First-principles data

## CdMgC2S6 (R-3)
r2SCAN results
volume: 19.2 Å³/atom

## VTiCN (No. 123), -1% uniaxial strain along [001]
PBE results
density of states within about 0.2 eV of the Fermi level: 0.527 states/eV per atom
mean Fermi velocity: 4.967 10⁵ m/s

## K2FeCoSe4 (C2), +2.4% biaxial strain in the (001) plane, other dimensions held
PBEsol results
density of states within about 0.2 eV of the Fermi level: 0.488 states/eV per atom
spin polarisation near the Fermi level: 89.26 %
largest spin moment on one atom: 2.760 μB

## InGa3Sb4 (Pm), -1.5% uniaxial strain along [001]
PBE results
longest distance from Sb to its first shell of neighbours: 2.850 Å
mean transverse strain: 0.400 %

## AlCu (No. 166), on the lattice of PtCu
PBE results
density of states within about 0.2 eV of the Fermi level: 0.339 states/eV per atom

## ordered Hf0.2Zr0.4Ti0.4N (No. 12), +1% biaxial strain in the (001) plane
PBE results
lattice constant a: 10.06 Å
lattice constant b: 4.519 Å
lattice constant c: 7.053 Å
density: 7.752 g/cm³
mean distance to the nearest neighbour: 2.193 Å
shortest distance from N to its first shell of neighbours: 2.161 Å

## Pb2BiTaO6 (No. 38), -2.25% biaxial strain in the (001) plane, other dimensions held
PBE results
remark: doubtful
hole mass (harmonic mean over directions): 0.581 m_e

## ordered Al0.5In1.5O3 (No. 146), -1.6% biaxial strain in the (11-20) plane
SevenNet-l3i5 (machine-learned potential) results
energy relative to the unstrained cell: 5.110 meV/atom
mean in-plane stress, positive in tension: -4.373 GPa

## HgMnS2 (No. 156)
PBE results
remark: not the ground state
net moment: 1.25 μB/atom

## SnS, freestanding sheet, +3.2% uniaxial strain along a shortest lattice vector
PET-OMat-S (machine-learned potential) results
lowest optical phonon at the zone centre (negative if imaginary): 42.32 cm⁻¹

## TlAuO (No. 67)
PBE results
remark: doubtful: it includes the strain energy of another functional's geometry
energy of formation: -0.25 eV/atom

## Li3Co4SbO8 (No. 12)
r2SCAN results
calculated gap between filled and empty bands at the mesh's k-points, which can be wider than the band gap (0 if under 0.1 eV): 1.26 eV

## Ga2AlN3 (No. 156), at 12 GPa
HSE06@PBE results
calculated smallest direct gap: 4.126 eV
observed: Ga2AlN3 (alloy, P63mc): band gap 4.09 eV (film, photoluminescence peak)

## ordered InGa0.5Al0.5O3 (No. 8), -3.6% biaxial strain in the (100) plane
r2SCAN results
remark: doubtful
hole mass (harmonic mean over directions): 1.534 m_e

## rhombohedral BiFeO3 (No. 161), -0.75% biaxial strain in the (0001) plane
HSE06 results
calculated band gap: 3.33 eV

## NbMoS3Se, freestanding sheet, +1.5% uniaxial strain along a shortest lattice vector, other dimensions held
PBEsol results
density of states within about 0.2 eV of the Fermi level: 0.452 states/eV per atom

## Ag2NiSn (No. 225)
PBEsol results
density of states within about 0.2 eV of the Fermi level: 0.496 states/eV per atom
mean Fermi velocity: 6.535 10⁵ m/s

## Hf3SiO8 (No. 10), at 3 GPa
PBEsol results
hole mass (harmonic mean over directions): 1.862 m_e

## CaCdAsCl (No. 187)
PBE results
remark: doubtful
shear modulus (Hill average): 12.82 GPa
Young's modulus (Hill average): 34.54 GPa
elastic constant C11: 61.30 GPa
elastic constant C12: 45.90 GPa
elastic constant C13: 10.14 GPa
elastic constant C33: 84.41 GPa

## TiNbV2N4 (No. 156)
PET-OMat-S (machine-learned potential) results
remark: without LO-TO splitting
top optical phonon: 695 cm-1

## PbMgTa2N4 (No. 119)
optB88-vdW results
density of states within about 0.2 eV of the Fermi level: 0.427 states/eV per atom

## LiSbTe2 (No. 166)
PET-OMat-S (machine-learned potential) results
lowest optical phonon at the zone centre (negative if imaginary): 36.20 cm⁻¹

## SrAl2HfO6 (No. 123)
SevenNet-l3i5 (machine-learned potential) results
bulk modulus: 188 GPa

## ordered Ga0.8In0.2N (No. 166), -0.5% biaxial strain in the (0001) plane
GFN1-xTB (tight binding) results
volume: 11.6 Å³/atom